{"formula": "CsCl-type ZrRh (110) surface", "xc": "r²SCAN+rVV10", "WF [eV]": 3.91}
{"formula": "Na2CeO3", "sg": "C2/m", "xc": "HSE06", "calculated minimum direct band gap [eV]": 4.34}
{"formula": "Si-doped Al6Ga30N36", "xc": "VASP (HSE06 on PBE+U geometries)", "energy level above the valence-band maximum (VBM) [eV]": 2.259, "temperature position of the DLTS peak [K]": 2210, "emitted photon energy hν [eV]": 1.01, "electron radiative capture coefficient [10⁻¹³ cm³/s]": 0.112}
{"formula": "Mg6In2Sn", "sg": "P-62m", "xc": "r²SCAN", "net magnetic moment μ [Bohr magnetons per atom]": 0.00}
{"formula": "HoPtAs", "sg": "P63/mmc", "xc": "r²SCAN", "density [g/cm³]": 12.14, "ΔE vs. competing phases [meV per atom]": -4, "total DOS at the Fermi energy [per eV per atom]": 0.22}
{"formula": "Sc3Cu4Ge4", "sg": "Immm", "xc": "r²SCAN", "ΔE_f [eV per atom]": -0.62}
{"formula": "LaInSi (001) surface", "sg": "Imma", "xc": "r²SCAN", "WF [eV]": 4.38}
{"formula": "TaNi2 (112) surface", "sg": "I4/mmm", "case": "non-spin-polarized", "xc": "GGA-PBE", "surface energy [J/m2]": 2.43}
{"formula": "BaGaPbH (01-12) surface", "sg": "P3m1", "xc": "r²SCAN+rVV10", "surface energy [J/m2]": 0.85}
{"formula": "CdGeI3", "sg": "P-31m", "xc": "r²SCAN+D4", "ΔE_f [eV per atom]": -0.26}
{"formula": "Sr2GaNbO6", "sg": "I4/m", "case": "neutral O vacancy", "xc": "r²SCAN", "M_tot(with vacancy) − M_tot(pristine) [μ_B]": 0.00}
{"formula": "AcTlGe", "sg": "P3m1", "xc": "the learned potential PET-MAD, at its own relaxed structure and not DFT's", "volume V after geometry optimisation with a machine-learned force field [A^3/atom]": 30.03, "MLIP formation energy (MLIP-relaxed structures) [eV per atom]": -0.495, "ML-potential decomposition energy (negative if stable, all structures relaxed with the same potential) [meV per atom]": 72}
{"formula": "ScHfV2Si2", "sg": "P4mm", "xc": "r²SCAN", "average volume per atom [A^3/atom]": 16.1}
{"formula": "Tl3BO3", "sg": "P63/m", "xc": "r²SCAN+rVV10", "net magnetic moment μ [Bohr magnetons per atom]": 0.00}
{"formula": "SrZnO2", "sg": "Pnma", "xc": "HSE06", "calculated bandgap energy [eV]": 3.90, "experiment": "SrZnO2 (Pnma): band gap = 3.95 eV (nanostructure, optical absorption edge)"}
{"formula": "RaPb3", "sg": "Pm-3m", "xc": "r²SCAN+rVV10", "density [g/cm³]": 10.25, "cohesive energy [eV per atom]": 3.10, "total DOS at the Fermi energy [per eV per atom]": 0.24}
{"formula": "Ti/GaAs(110) interface with an interlayer of 3 atomic layers of MgS", "xc": "GGA-PBEsol", "log10 of the midgap density of states [per eV and cm²]": 12.55, "work per unit area to separate the interface into two free surfaces [J/m2]": 1.36, "pinning factor S": 0.44}
{"formula": "CsCl-type ScPt", "xc": "r²SCAN+rVV10", "ΔE_f [eV per atom]": -1.29, "experiment": "formation enthalpy = -209.6 kJ/mol"}
{"formula": "MgBeSi", "sg": "P63/mmc", "xc": "GGA-PBE", "average volume per atom [A^3/atom]": 15.6}
{"formula": "FeSi-type PdAl", "xc": "r²SCAN", "ΔE_f [eV per atom]": -0.93, "experiment": "PdAl (phase not stated): formation enthalpy = -39 kcal/mol (298 K)"}
{"formula": "HfO2: polar orthorhombic HfO2 with 1 Al, 1 La and 1 O added, and 2 Hf removed, in charge state −2, structure 2d4c80", "xc": "Our DFT code (PBEsol)", "energy relative to the initial configuration [eV]": -0.08}
{"formula": "GaSe, doped with 10^17.25 cm⁻³ Cd and 10^16 cm⁻³ O, grown at 575 °C with anion share 1", "xc": "Our DFT code (r²SCAN)", "remark": "an upper limit", "log₁₀(compensating charge density/cm⁻³)": 12}
{"formula": "HfZrTe2O8", "sg": "Pnc2", "xc": "r²SCAN+D4", "ΔE_f [eV per atom]": -2.42}
{"formula": "ThSnCl6", "sg": "P-6", "case": "S at the Cl position (S(Cl))", "xc": "r²SCAN+rVV10, against HSE06's band edges", "dopant's acceptor transition level relative to the VBM [eV]": 0.96, "deepest defect level measured from the nearest band edge [eV]": 0.96}
{"formula": "Li2HfCl6", "sg": "P-31m", "xc": "r²SCAN+rVV10", "average volume per atom [A^3/atom]": 21.1}
{"formula": "Ra5Nb2O9(O2)", "sg": "Cm", "xc": "r²SCAN", "average volume per atom [A^3/atom]": 17.2}
{"formula": "CuAlS2 with 10^17 zinc dopant atoms per cubic centimetre, synthesized at 950 °C with the anion share set to 1 and the copper share to 1", "xc": "Our DFT code (r²SCAN)", "log₁₀ solid solubility (cm⁻³)": 21.20, "dopant supersaturation [eV]": -1.04}
{"formula": "MoS2: monolayer MoS2 with 2 C and 1 O added, and 2 S removed, structure 5191a3", "xc": "Our DFT code (PBEsol)", "energy relative to the initial configuration [eV]": -0.77}
{"formula": "K2SrHgF6", "sg": "P21/c", "xc": "r²SCAN", "density [g/cm³]": 4.43, "cohesive energy [eV per atom]": 3.83}
{"formula": "Ca3Mg2Sb2Te2", "sg": "R-3m", "xc": "DD-RSH-CAM with spin-orbit coupling", "calculated excess of the smallest direct bandgap over the fundamental bandgap at the DD-RSH-CAM level [eV]": 0.92}
{"formula": "LaSbSe (001) surface", "sg": "I4/mmm", "xc": "r²SCAN+rVV10", "surface energy [J/m2]": 0.66}
{"formula": "AcPdP", "sg": "P-6m2", "xc": "r²SCAN", "average volume per atom [A^3/atom]": 22.9}